DFT results

Compound	Symmetry	Case	Functional	Remark	Result	lab value
TiVN	P4/nmm	-	PET-OMat-S (machine-learned potential)	without LO-TO splitting	highest zone-center phonon 615 cm-1	-
PbSTe	P63mc	-	rev-vdW-DF2	-	lowest optical phonon at the zone centre (negative if imaginary) -46.39 cm⁻¹	-
In2BNP2	Cm	-2.25% uniaxial strain along [001]	MACE-MPA-0 (machine-learned potential)	-	lowest optical phonon at the zone centre (negative if imaginary) 69.38 cm⁻¹	-
B1 indium(II) selenide	-	ε_biax = +0.75% in the (001) plane	HSE	-	calculated band gap 0.00 eV	unstrained InSe (layered bulk crystal, polytype not specified, R3m): band gap 1.35 eV (optical transmission)
HfRu4Pt	F-43m	with the lattice vectors of HfCo4Pt	LAK	-	calculated band gap 0.00 eV	-
GeMo3C3Sn	Amm2	-	HSE	-	calculated band gap 0.00 eV	-
SnGe5C2	Cmm2	-	LAK	-	density of states within about 0.2 eV of the Fermi level 0.086 states/eV per atom	-
Zr2Se	Cmcm	-	HSEsol	-	density of states within about 0.4 eV of the Fermi level 0.421 states/eV per atom	-
Sc3MnIn2	P4/mmm	-	r²SCAN	doubtful	formation energy -0.43 eV/atom	-
thallium metaniobate	R3m	-	HSE12	-	electron effective mass 1.16 m_e	-
Zr2InN MAX phase	-	-	PET-OMat-S (machine-learned potential)	without LO-TO splitting	highest zone-center phonon 497 cm-1	-
AlBiO4	Cmcm	-	TASK	-	calculated smallest direct gap 1.206 eV	-
LaPtSbO6	P312	-1.6% biaxial strain in the (0001) plane	MACE-MPA-0 (machine-learned potential)	-	volume 14.1 Å³/atom	-
Pb2Hg2Se3Te	R3m	-	SOGGA	-	formation energy -0.14 eV/atom	-
AgMn2InTe4	I-42m	ε_biax = +1.5% in the (001) plane	mBJ	-	magnetic moment 0.00 μB/atom	-
NbRhZn	I4mm	-	AM05	-	calculated band gap 0.00 eV	-